DFT results

| Crystal | Symmetry | Case | experimental value | Theory | Result |
|---|---|---|---|---|---|
| KGaTe₂ | #122 | - | - | r2SCAN0 | computed minimum direct energy gap 3.122 eV |
| GeCl₄ | #15 | at 3 GPa | - | HSE06+D3(BJ) | computed minimum direct energy gap 5.518 eV |
| KTaO₃ | #221 | (110)-plane biaxial strain: -1.5% | unstrained KTaO3 (Pm-3m): smallest direct gap 4.35 eV (single crystal, spectroscopic ellipsometry) | WC | computed minimum direct energy gap 2.637 eV |
| Mg₄STe₃ | #160 | - | - | GW (G0W0@HSE06) | computed minimum direct energy gap 3.453 eV |
| BeHg₂Te₃ | #156 | - | - | HSE06 hybrid DFT | computed minimum direct energy gap 0.690 eV |
| Cd₂HgZn₂S₅ | #160 | - | - | DD-r2SCANH | computed minimum direct energy gap 2.067 eV |
| InAl3P3As | Pm | on the lattice of GaAl3P3As | - | r2SCAN meta-GGA | computed minimum direct energy gap 1.977 eV |
| Hg₂Zn₃S₄Se | #119 | - | - | TASK | computed minimum direct energy gap 1.287 eV |
| Cs2RbCl3 | P-3m1 | - | - | sX-LDA | computed minimum direct energy gap 5.476 eV |
| Cs₂Ge₂BrCl₅ | #8 | - | - | HSE06 hybrid DFT | computed minimum direct energy gap 3.777 eV |
| MgCdSTe | #156 | uniaxial strain ∥ [0001]: +0.5% | - | HSEsol | computed minimum direct energy gap 1.450 eV; strain energy 0.083 meV/atom; uniaxial stress σ (positive in tension) 0.308 GPa |
| La₂Al₂O₂Se₃S | #26 | - | - | GGA-PBEsol | computed minimum direct energy gap 1.452 eV |
| BaV₂O₆ | #12 | - | - | DD-r2SCANH+SOC | computed minimum direct energy gap 5.921 eV |
| InSnTe3 | P-31m | - | - | HISS | computed minimum direct energy gap 1.208 eV |
| Na₂SrGeI₆ | #146 | using the Na₂SrSnI₆ cell parameters | - | DSH | computed minimum direct energy gap 4.682 eV |
| Cu₂YGaSe₄ | #121 | using the Cu₂InGaSe₄ cell parameters | - | GGA-PBEsol | computed minimum direct energy gap 1.014 eV |
| Cs₃KAu₂AsP | #6 | (001)-plane biaxial strain: -2% | - | DD-r2SCANH | computed minimum direct energy gap 1.818 eV |
| 2-MnP₄ | - | - | MnP4 (monoclinic 8-layer (8L), C2/c): band gap 0.28 eV (single crystal, thermal gap, twice the resistivity activation energy, resistivity vs temperature) | DD-RSH-CAM | computed minimum direct energy gap 2.049 eV |
| BeCdGe₂As₄ | #121 | using the BeZnGe₂As₄ cell parameters | - | HSE06 hybrid DFT | computed minimum direct energy gap 0.496 eV |
| AlGa2P2Sb | Cm | +2% biaxial strain in the (100) plane | - | r2SCAN meta-GGA | computed minimum direct energy gap 1.208 eV |
| SrAl2Te4 | I422 | -1.5% biaxial strain in the (001) plane | - | r2SCAN+D3(BJ) | computed minimum direct energy gap 1.956 eV |
| Ba2CN2Br2 | C2/m | -1.5% biaxial strain in the (001) plane, other dimensions held | - | r2SCAN+D4 | computed minimum direct energy gap 4.546 eV |
| NaS | C2/m | - | - | GGA-PBEsol | computed minimum direct energy gap 1.308 eV |
| Cs₂SF₄Cl₂ | #87 | - | - | TPSS | computed minimum direct energy gap 2.268 eV |